First-principles data

[PET-OMat-S (machine-learned potential)] TiAg₄Te₄ in I4̄2m, #121: lowest Γ-point phonon frequency excluding acoustic modes (imaginary reported as negative) = 33.19 cm-1
[HSE06 hybrid DFT] WVB₄ in Pmmm, #47, -2% strain applied along the [100] axis: DOS near E_F (about ±0.2 eV) = 0.307 states/eV per atom, E(ε) − E(0) = 6.654 meV/atom, uniaxial stress σ (positive in tension) = -12.92 GPa
[r2SCAN meta-GGA] Y₂Cd₃O₆ in R3m, #160, at the lattice parameters of Mg₃Y₂O₆: mean NN distance = 2.088 Å, ⟨d_NN⟩ (Cd site, 4-fold coordination) = 2.099 Å
[PET-OMat-S (machine-learned potential)] NiPt₂Co₃Mn₂ in I4̄m2, #119: C44 = 209.2 GPa, ν_VRH = 0.233, longitudinal wave velocity of the polycrystalline aggregate = 5.734 km s⁻¹, S-wave velocity of the polycrystalline material = 3.384 km s⁻¹, Debye temperature from elastic constants = 492.7 K
[DFT (PBEsol)] TlAgNaPO₄ in I4̄, #82: average electron effective mass = 0.61 m₀
[EV93] double perovskite MoZnBa₂O₆: average electron effective mass = 1.60 m₀
[optB88-vdW] GaBSb2 in P-4m2: V/N = 24.3 Å^3/atom
[MS1] CuCaAsF in P4/nmm, #129, uniaxial ε_[100] = +1%, ε_⊥ = 0: computed bandgap energy = 0.00 eV
[HSE06 hybrid DFT] ordered Mg₀.₂₅Cd₀.₇₅Te in I4̄2m, #121, +1.5% (110) biaxial strain, out-of-plane dimension fixed: mean NN distance = 2.840 Å, d_min(Cd–first shell) = 2.865 Å, distance from Cd to its farthest first-shell neighbor = 2.875 Å
[r2SCAN meta-GGA] Os₂PuSi₂ in I4/mmm, #139: net magnetization = 1.09 μB per atom
[DFT (PBEsol)] Ga5N2P2As in C2, Imm2 order (remark: doubtful: it relaxed to a cell whose proportions differ from the given one's by over 8%): V/N = 16.6 Å^3/atom
[evGW0@r2SCAN] Al₄InN₂P₃ in R3m, #160, biaxial ε_∥ = +1%, (0001) plane: computed minimum direct band gap = 1.009 eV
[MACE-MPA-0 (machine-learned potential)] Ru₆AgPt in P2/m, #10: bulk modulus B_0 = 249 GPa
[WC] AlCuAgPt in Pmmm, #47, +0.75% shear deformation between [010] and [100]: DOS near E_F (about ±0.2 eV) = 0.377 states/eV per atom, mean carrier speed at the Fermi energy = 6.993 10⁵ m/s
[r2SCAN+rVV10] MnCa₂I₆ in P3̄1m, #162: V/N = 38.3 Å^3/atom
[r2SCAN meta-GGA] ordered In₀.₆Al₀.₄P₀.₆Sb₀.₄ in Imm2, #44: V/N = 26.9 Å^3/atom
[PET-OMat-S (machine-learned potential)] Au₄HfSc in C2/m, #12 (remark: without LO-TO splitting): maximum zone-center phonon frequency (no LO-TO splitting) = 226 cm-1
[r2SCAN meta-GGA] LaYSbBi in R3m, +2% uniaxial strain along [11-20], other dimensions held: DOS near E_F (about ±0.2 eV) = 0.101 states/eV per atom, E(ε) − E(0) = 3.971 meV/atom, uniaxial stress σ (positive in tension) = 1.887 GPa
[WC] SnAg₈ in I4/mmm, #139 (remark: doubtful): DOS near E_F (about ±0.2 eV) = 0.238 states/eV per atom
[DFT (PBEsol)] CuPd in P4/mmm, #123, at the lattice parameters of AuCu: computed bandgap energy = 0.00 eV [experiment: unstrained CuPd (Pm-3m): band gap 0 eV (metallic, no gap)]
[MS2] Y4Po3Te in Pm-3m: V/N = 30.3 Å^3/atom
[HSE06 hybrid DFT] Al₈Ni₂Co in P1̄, #2: V/N = 14.8 Å^3/atom
[DFT (PBEsol)] ordered Cd₀.₁₂₅Hg₀.₃₇₅Zn₀.₅Se in P3m1, #156, at the lattice parameters of CdHg₃Zn₄S₈: computed bandgap energy = 0.00 eV
[DFT-LDA] MoTaS₂Se₂, ultrathin sheet, uniaxially strained by +4% along a shortest lattice vector, transverse dimensions unchanged: DOS near E_F (about ±0.2 eV) = 0.510 states/eV per atom
[r2SCAN meta-GGA] In₄Ti₅ in I4/mmm, #139: lattice parameter a = 10.20 Å, unit cell dimension c = 3.286 Å, ρ = 6.781 g cm⁻³, mean NN distance = 2.868 Å, d_min(In–first shell) = 2.910 Å, distance from In to its farthest first-shell neighbor = 3.404 Å
[HSE06 hybrid DFT] ordered Na₀.₂₅Li₀.₇₅AuBr₂ in R3̄m, #166, biaxial ε_∥ = +1.2%, (0001) plane: computed bandgap energy = 4.02 eV
[MACE-MPA-0 (machine-learned potential)] Al₇Co₂Mn₂ in C2/m, #12: lowest Γ-point phonon frequency excluding acoustic modes (imaginary reported as negative) = 121.8 cm-1
[r2SCAN meta-GGA] MoNb in Pm3̄m, #221: DOS near E_F (about ±0.2 eV) = 0.552 states/eV per atom, mean carrier speed at the Fermi energy = 8.773 10⁵ m/s, G_H = 78.28 GPa, isotropic Young's modulus in the Voigt–Reuss–Hill (VRH) scheme = 210.4 GPa, C11 = 393.1 GPa, C12 = 140.1 GPa
[GW (G0W0 from r2SCAN)] Ga₂B₃N₅ in Cm, #8, biaxial ε_∥ = -1.5%, (010) plane: computed minimum direct band gap = 5.326 eV
[MACE-MPA-0 (machine-learned potential)] Rh₄Cr in I4/m, #87, biaxial ε_∥ = -1%, (001) plane: V/N = 13.7 Å^3/atom
[r2SCAN meta-GGA] ordered Cd₀.₅Zn₀.₅Se₀.₇₅Te₀.₂₅ in C2, #5: V/N = 27.0 Å^3/atom
[HSE12s] NiUSr₂O₆ in Fm3̄m, #225: computed bandgap energy = 3.78 eV